Zn2ScAl3O8 in Cm by PBE => volume 10.5 Å³/atom
MnTe in Fm-3m, +0.5% biaxial strain in the (111) plane by HSE06 (remark: not the ground state) => theoretical band gap 0.00 eV [experiment: unstrained MnTe (P63/mmc): band gap 1.27 eV]
HfMo3N4 in P-3m1, under +2.25% shear between [1-100] and [0001] by PBE => density of states within about 0.2 eV of the Fermi level 0.364 states/eV per atom
AlInGa2O6 in P-3m1, -1% biaxial strain in the (0001) plane by PBEsol => volume 10.6 Å³/atom
K2CdF2Br2 in P4/mmm, same cell size and shape as K2CdF2I2 by r2SCAN+rVV10 => electron effective mass 0.50 m_e
MgCdSSe in R3m, +2.4% strain applied along the [0001] axis by vdW-DF => energy relative to the unstrained cell 3.034 meV/atom, uniaxial stress, positive in tension 1.469 GPa
delta-WN in P-6m2 by r2SCAN => density of states within about 0.2 eV of the Fermi level 0.483 states/eV per atom, mean Fermi velocity 7.349 10⁵ m/s
AlSi2TaO8 in I-4m2 by revTPSS (remark: doubtful: it includes the strain energy of another functional's geometry) => formation energy -2.75 eV/atom
La2Ag4PbGa in R-3m, under +1.8% shear between [1-100] and [0001] by LDA => density of states within about 0.2 eV of the Fermi level 0.302 states/eV per atom, energy relative to the unstrained cell 0.046 meV/atom, shear stress 0.097 GPa
InGaAl2O6 in R3, +1.2% biaxial strain in the (0001) plane by MACE-MPA-0 (machine-learned potential) => energy relative to the unstrained cell 3.900 meV/atom, mean in-plane stress, positive in tension 5.032 GPa
EuMnCoAs2 in I-4m2, -1.2% uniaxial strain along [110] by PBEsol (remark: doubtful) => density of states within about 0.2 eV of the Fermi level 0.885 states/eV per atom, spin polarisation near the Fermi level 34.10 %
Li2VFeS4 in C2/m by SevenNet-0 (machine-learned potential) (remark: without LO-TO splitting) => highest zone-center phonon 296 cm-1
HgZn3S2Se2 in P3m1 by PBEsol => hole mass (harmonic mean over directions) 0.241 m_e, shear modulus (Hill average) 25.33 GPa, Young's modulus (Hill average) 67.39 GPa, elastic constant C11 99.48 GPa, elastic constant C12 50.97 GPa
ZrTi2NbSi8 in Amm2 by PBE => density of states within about 0.4 eV of the Fermi level 0.353 states/eV per atom
VMo2TaC4 in R3m, -3% isotropic strain within the (10-10) plane by PBE => density of states within about 0.2 eV of the Fermi level 0.491 states/eV per atom, energy relative to the unstrained cell 37.07 meV/atom, mean in-plane stress, positive in tension -19.54 GPa
rhombohedral KNbO3 in R3m by PBEsol => mean electronic relative permittivity 5.575, long-wavelength refractive index (mean over directions) 2.361, birefringence (extraordinary less ordinary index) -0.087 [experiment: KNbO3 (Amm2): electronic permittivity 4.69, refractive index 2.33 (at 633 nm); KNbO3 (orthorhombic, Amm2): size of the birefringence 0.1789 (single crystal, at 532 nm)]